PBEsol+DMFT run on Fe3CoAl4 in P4/mmm finished: calculated bandgap = 0.00 eV
r²SCAN run on Li4UO5 in I4/m, #87, under biaxial strain of +1.5% in the (001) plane finished: static dielectric constant ε_0 = 16.9
SevenNet-0 (machine-learned potential) run on CaCoCuSi2 in I-4m2, #119 finished: average volume per atom = 15.6 A^3/atom
HSE run on Nb2Mo3 in R-3m, #166 finished: formation energy per atom = -0.13 eV atom⁻¹
HSE run on Na2SiSe3 in Cmc21, -1% biaxial strain in the (001) plane finished: electron effective mass m* = 0.30 m0
HLE16 run on Li2BaSiO4 (lithium barium orthosilicate) in I-42m, #121, at the lattice parameters of Li2BaGeO4 finished: electron effective mass m* = 0.62 m0
GGA-PBEsol run on MnIr3Al2 in P-3m1, #164, at p = 10 GPa finished: average volume per atom = 12.9 A^3/atom
GAM run on BaCuZnAl in R3m, #160 finished: formation energy per atom = 0.17 eV atom⁻¹
GGA-PBEsol run on BaTiAs2O8 in P-3, #147 finished: average volume per atom = 14.4 A^3/atom
CHGNet 0.3.0 (machine-learned potential) run on IrRh3Al12 in Imm2, +5.4% shear strain between [100] and [001] finished: strain-induced change in total energy = 1.006 meV per atom, τ_shear = 0.432 GPa
PBEsol+SOC run on IrCo8 in I4/mmm, at 16 GPa finished: density of electronic states g(E) within roughly 0.2 eV on either side of the Fermi level = 1.373 states/eV per atom, max. atomic spin moment m_s = 1.473 μB, largest absolute orbital contribution to an atom's magnetic moment = 0.069 μB
HSE06+D3(BJ) run on C3H5Br5NNb in Pna21 finished: calculated minimum direct band gap = 2.733 eV, VRH shear modulus G = 4.75 GPa, aggregate Young's modulus Y (VRH) = 12.15 GPa, ν_H = 0.280
WC run on Mn2Co4AlGe in P4/mmm finished: density of electronic states g(E) within roughly 0.2 eV on either side of the Fermi level = 0.393 states/eV per atom, electron spin polarization in an energy window around E_F = 94.53 %, max. atomic spin moment m_s = 2.739 μB
DFT-LDA run on IrCu in I41/amd, #141 finished: density of electronic states g(E) within roughly 0.2 eV on either side of the Fermi level = 0.909 states/eV per atom, Fermi velocity averaged over the Fermi surface = 3.097 10⁵ m/s
GGA-PBEsol run on lanthanum stannate pyrochlore, ε_[110] = +1.5%, uniaxial finished: strain-induced change in total energy = 1.961 meV per atom, stress along the uniaxial loading direction (positive for tension) = 3.120 GPa
DFT-LDA run on L10 TiRh, ε_[001] = +3%, uniaxial finished: average volume per atom = 14.2 A^3/atom; vs experiment: unstrained TiRh (P4/mmm): volume = 14.95 Å³/atom (diffraction)
HSE run on TiWAs in P-62m, #189 (remark: doubtful: it includes the strain energy of another functional's geometry) finished: formation energy per atom = -0.52 eV atom⁻¹
rev-vdW-DF2 run on Sc2Si4O11 in P-1, #2, at p = 1.5 GPa finished: electron effective mass m* = 1.24 m0
r²SCAN run on Ge3Si4C5 in P3m1 finished: average volume per atom = 12.7 A^3/atom
vdW-DF-cx run on Ba2TcSe4 in I4/mmm, #139, under biaxial strain of -1.2% in the (100) plane finished: density of electronic states g(E) within roughly 0.2 eV on either side of the Fermi level = 0.662 states/eV per atom
r²SCAN run on NbNi2 in I4/mmm, #139 finished: compression modulus = 217 GPa
rev-vdW-DF2 run on MoReS4 in P-6m2, #187, at p = 1 GPa finished: magnetic moment = 0.00 μ_B/atom
r²SCAN run on CaFe2Si2 in I4/mmm, #139, ε_[001] = -3%, uniaxial finished: magnetic moment = 0.81 μ_B/atom
PET-OMat-S (machine-learned potential) run on PdPt4Ni3 in I4/mmm, #139 finished: lowest ω_opt(Γ) (< 0 if imaginary) = 74.08 cm⁻¹